DFT results

Compound & Space group & System & Functional & Cell volume per atom [Å^3/atom] & experiment \\
\hline
In4C2SSe & I-4 & - & LDA & 20.4 & - \\
MgAg2SiSe4 & I-4 & - & HISS & 25.1 & - \\
K2HgSnSe4 & I-42m & under an applied pressure of 2 GPa & WC & 25.9 & K2HgSnSe4 (I-42m) at ambient pressure: volume = 28.27 Å³/atom (diffraction) \\
Zn2CdAl3Bi3Te3 & Cm & - & r2SCAN & 31.4 & - \\
ZnCdSn2P2As2 & C2 & +1% uniaxial strain along [001] & r2SCAN & 25.4 & - \\
Ta2AsP & Pmc21 & - & PBEsol & 16.5 & - \\
NaCuHgSnSe4 & I-4 & biaxial ε_∥ = +1.2%, (110) plane & HSE06 & 28.1 & - \\
NaInI4 & I-4 & - & r2SCAN & 49.9 & NaInI4 (P21/c): volume = 42.34 Å³/atom (diffraction) \\
Ba6Sr2CaZn3 & Cmm2 & - & r2SCAN & 45.4 & - \\
CuHg2InTe4 & Cm & biaxial ε_∥ = +1.2%, (010) plane & vdW-DF & 37.0 & - \\
Zr4Al & I4/m & - & SevenNet-0 (machine-learned potential) & 21.8 & - \\
Ag3AlB8 & P6/mmm & - & PET-OMAD-S (machine-learned potential) & 9.8 & - \\
SrMn2Sn2 & I4/mmm & - & HSE06 & 26.0 & - \\
RaSrSe2 & R-3m & - & optB88-vdW & 35.0 & - \\
SrCaPI & R3m & - & PBEsol & 31.0 & - \\
CsYO2 & R-3m & - & LDA & 17.4 & - \\
BaSrGa4 & F-43m & - & MS-PBEl & 23.9 & - \\
In2Ga2PSbAs2 & Pm & - & PET-OMat-S (machine-learned potential) & 27.4 & - \\
MgAs2 & I4122 & - & PBEsol & 23.7 & - \\
SrMg2Bi2 & I4/mmm & +1% biaxial strain in the (001) plane & HSE06 & 31.5 & - \\
Sc2SiGeSe6 & R3 & - & MACE-MPA-0+D3(BJ) (machine-learned potential) & 23.5 & - \\
wurtzite BAs & P63mc & -3% uniaxial strain along [0001] & WC & 13.3 & unstrained BAs (F-43m): volume = 13.63 Å³/atom (diffraction) \\
CuPt-ordered InAlP2 & R3m & biaxial ε_∥ = -1%, (0001) plane & PBEsol & 22.5 & - \\
cubic GaSb & - & biaxial ε_∥ = -1.5%, (110) plane & PBEsol & 27.9 & - \\
Sb4Se4TeS & P2/m & biaxial ε_∥ = -1.5%, (001) plane & rVV10 & 28.2 & - \\
half-Heusler LuNiSb & - & - & PET-OMAD-S (machine-learned potential) & 19.9 & volume = 20.04 Å³/atom (diffraction) \\
Al2PSb & P3m1 & under an applied pressure of 4 GPa & GAM & 23.7 & - \\
Ac2Lu2Te5S & Cm & biaxial ε_∥ = -2.4%, (010) plane & PBEsol & 30.4 & - \\
In5PBi2Sb2 & C2/m & - & PBEsol & 27.0 & - \\
MnCo3B2 & Fmm2 & - & PBEsol & 8.6 & - \\
V2Ru3Cu & P4/mmm & - & PBEsol & 12.9 & - \\
PtAl6Si2 & P-62m & - & MS-B86bl & 16.3 & - \\